Computed values

tetragonal Bi1 O8 V2 Y1 (space group I-4m2), H-on-O substitution (H$_{O}$) (site 2 of 2), x_H = 12.5%
functional: evGW0@r2SCAN
calculated widest gap in the density of states around E$_F$: 2.946 eV
calculated highest occupied to lowest unoccupied eigenvalue gap: 2.946 eV
observed: undoped Bi0.5Y0.5VO4 (alloy, I41/amd): band gap 2.7 eV (diffuse reflectance onset)

CaLaFeSnO6 (space group Pc)
functional: HSE06
remark: not the ground state
calculated widest gap in the density of states around E$_F$: 3.276 eV
calculated highest occupied to lowest unoccupied eigenvalue gap: 3.276 eV
largest atomic spin magnetic moment: 4.181 Bohr magnetons

trigonal Al1 As2 Ga2 P1 (space group P3m1), neutral Ga vacancy (V$_{Ga}$) (site 1 of 4), 48-atom host supercell
functional: HSE06
remark: doubtful: the moment doesn't fit the electron count, so bands are partly filled on this k-mesh
calculated widest gap in the density of states around E$_F$: 1.038 eV
calculated highest occupied to lowest unoccupied eigenvalue gap: 0.000 eV
net spin magnetisation per cell: 1.501 Bohr magnetons
largest atomic spin magnetic moment: 0.307 Bohr magnetons

monoclinic Mg1 S3 Te2 Zn4 (space group Cm), neutral Te vacancy (V$_{Te}$) (next to 1 Mg and 3 Zn), 30-atom host supercell
functional: r2SCAN+D3(BJ)-ATM
calculated widest gap in the density of states around E$_F$: 1.081 eV
calculated highest occupied to lowest unoccupied eigenvalue gap: 1.081 eV

monoclinic Cd5 Mg2 S1 Te6 (space group Cm), neutral Te vacancy (V$_{Te}$) (site 3 of 6), 28-atom host supercell
functional: LDA
calculated widest gap in the density of states around E$_F$: 0.972 eV
calculated highest occupied to lowest unoccupied eigenvalue gap: 0.972 eV

orthorhombic Br1 Cs4 H3 (space group Pmmm), neutral Br vacancy (V$_{Br}$), 32-atom host supercell
functional: HSE12
calculated widest gap in the density of states around E$_F$: 2.336 eV
calculated highest occupied to lowest unoccupied eigenvalue gap: 0.885 eV
net spin magnetisation per cell: 1 Bohr magnetons
largest atomic spin magnetic moment: 0.027 Bohr magnetons

InAl6N7 (space group Imm2), Mg substituting for Al (site 2 of 3), 16.7% Mg
functional: HSE06
calculated widest gap in the density of states around E$_F$: 2.593 eV
calculated highest occupied to lowest unoccupied eigenvalue gap: 0.000 eV

chalcopyrite CuGaTe$_2$
functional: HSE06
calculated widest gap in the density of states around E$_F$: 1.386 eV
calculated highest occupied to lowest unoccupied eigenvalue gap: 1.386 eV
observed: band gap 1.24 eV (at about 300 K)

monoclinic O6 Sr1 W2 (space group C2/m)
functional: HSE06
calculated widest gap in the density of states around E$_F$: 2.574 eV
calculated highest occupied to lowest unoccupied eigenvalue gap: 2.574 eV

Rb2GeF6 (space group P63mc)
functional: HSE06
calculated widest gap in the density of states around E$_F$: 8.602 eV
calculated highest occupied to lowest unoccupied eigenvalue gap: 8.602 eV

monoclinic Ag4 Cd1 Ge2 S7 (space group Cc)
functional: HSE06
calculated widest gap in the density of states around E$_F$: 1.862 eV
calculated highest occupied to lowest unoccupied eigenvalue gap: 1.862 eV

monoclinic Mg1 Pb3 S4 (space group C2/m)
functional: HSE06
calculated widest gap in the density of states around E$_F$: 0.574 eV
calculated highest occupied to lowest unoccupied eigenvalue gap: 0.574 eV

orthorhombic Cs1 I1 O3 (space group Pmn2$_1$), Ge-on-I substitution (Ge$_{I}$), substitution level 1/6
functional: GGA-PBEsol
remark: doubtful: it relaxed to a cell whose proportions differ from the given one's by over 8%
calculated widest gap in the density of states around E$_F$: 3.034 eV
calculated highest occupied to lowest unoccupied eigenvalue gap: 0.000 eV
observed: undoped Cs1 I1 O3 (R3m): band gap 4.2 eV (powder)

Cd3HgZnS5 (space group P1), Cu substituting for Cd (site 1 of 3), 1 in 9
functional: HSE06
calculated widest gap in the density of states around E$_F$: 1.550 eV
calculated highest occupied to lowest unoccupied eigenvalue gap: 0.000 eV

BaSiF6 (space group Fm-3m), neutral Ba interstitial, 32-atom cell
functional: HSE06
calculated widest gap in the density of states around E$_F$: 7.794 eV
calculated highest occupied to lowest unoccupied eigenvalue gap: 1.250 eV

monoclinic ordered Mg$_{0.5}$Zn$_{0.5}$O (space group Cm)
functional: PBE0@PBE
calculated widest gap in the density of states around E$_F$: 4.406 eV
calculated highest occupied to lowest unoccupied eigenvalue gap: 4.406 eV
observed: Mg0.5Zn0.5O (alloy): band gap 4.5 eV (film)

orthorhombic H1 K1 S1 (space group Cmcm), Sb-on-S substitution (Sb$_{S}$), substitution level 1/8
functional: BEEF-vdW
calculated widest gap in the density of states around E$_F$: 1.798 eV
calculated highest occupied to lowest unoccupied eigenvalue gap: 0.243 eV

rhombohedral O3 Sb1 Tl1 (space group R-3)
functional: r2SCANh
calculated widest gap in the density of states around E$_F$: 3.667 eV
calculated highest occupied to lowest unoccupied eigenvalue gap: 3.667 eV

hexagonal Au1 Co1 S2 (space group P6$_3$/mmc), Ir-on-Co substitution (Ir$_{Co}$), substitution level 1/8
functional: LDA
calculated widest gap in the density of states around E$_F$: 0.224 eV
calculated highest occupied to lowest unoccupied eigenvalue gap: 0.224 eV

K3CaHP2O8 (space group C2/m), As substituting for P, 1 in 8
functional: HSE06
calculated widest gap in the density of states around E$_F$: 6.630 eV
calculated highest occupied to lowest unoccupied eigenvalue gap: 6.630 eV

rhombohedral Cd1 In1 Sb1 Te1 (space group R3m), Bi-on-Sb substitution (Bi$_{Sb}$), substitution level 1/7
functional: HSE06
calculated widest gap in the density of states around E$_F$: 0.564 eV
calculated highest occupied to lowest unoccupied eigenvalue gap: 0.564 eV

rhombohedral Hf1 Mg2 O6 Sn1 (space group R3), neutral Hf vacancy (V$_{Hf}$), 40-atom host supercell
functional: DD-r2SCANH
calculated widest gap in the density of states around E$_F$: 2.409 eV
calculated highest occupied to lowest unoccupied eigenvalue gap: 0.000 eV
net spin magnetisation per cell: 4 Bohr magnetons
largest atomic spin magnetic moment: 0.820 Bohr magnetons

tetragonal Ag3 Al1 Ga2 Se6 (space group I-4), Zn-on-Ga substitution (Zn$_{Ga}$) (site 2 of 3), substitution level 1/4
functional: r2SCAN+D4
calculated widest gap in the density of states around E$_F$: 1.236 eV
calculated highest occupied to lowest unoccupied eigenvalue gap: 0.000 eV

MgZn7SSe7 (space group Cm)
functional: HSE06
calculated widest gap in the density of states around E$_F$: 2.708 eV
calculated highest occupied to lowest unoccupied eigenvalue gap: 2.708 eV